1. cubic barium stannate: r²SCAN E_form -2.46 eV per atom
2. BaRuGe in Cmcm, (010) slab: r²SCAN surface energy σ 0.11 J m⁻²
3. IrPS in P213: TASK calculated smallest vertical gap minus fundamental gap at the TASK level 0.49 eV
4. WReSiB in Pmmm: r²SCAN mass density 14.28 g/cm^3, energy relative to competing phases 63 meV atom⁻¹, cohesive energy of the solid 6.90 eV per atom, electronic DOS g(EF) 0.43 per eV per atom
5. Pd on Pd(100) at +2% strain, at 540 K and 100 ML/s: PBE barriers and bonds in kinetic Monte Carlo log₁₀ of the island density N in cm⁻² 12.97, exposed seed area fraction after 1 ML of deposition 10.1 %
6. La2Pd2Pb in P4/mbm, (201) slab: PET-MAD (on structures that it relaxed, not DFT) dissociative adsorption barrier of gas-phase N2 (MLIP, on MLIP-relaxed structures) 0.50 eV, dissociation barrier of adsorbed N2 (MLIP, on MLIP-relaxed structures) 1.00 eV
7. B2SeS in P-3m1, (0001) slab: r2SCAN+rVV10 semilocal IP 5.55 eV, semi-local DFT electron affinity (EA) 3.60 eV
8. ScNbN2 in R-3m, (10-14) surface: GGA-PBE surface energy σ 1.23 J m⁻²
9. Tm6ReO12 in R-3: r²SCAN mean atomic volume 12.8 Å3/atom; vs experiment: volume = 13.15 Å³/atom (diffraction)
10. Ge impurity in the Si(001) surface at Te chemical potential Δμ = −0.51 eV: LDA specific surface energy 0.801 J m⁻², margin to a phase boundary 0.57 eV, E_segr -0.0191 eV
11. PbFCl-type lead fluoroiodide: DD-r2SCANH with spin-orbit coupling calculated VBM–CBM gap 2.75 eV
12. BaPtSi3 in I4mm: GGA-PBE magnetic moment per atom 0.00 Bohr magnetons per atom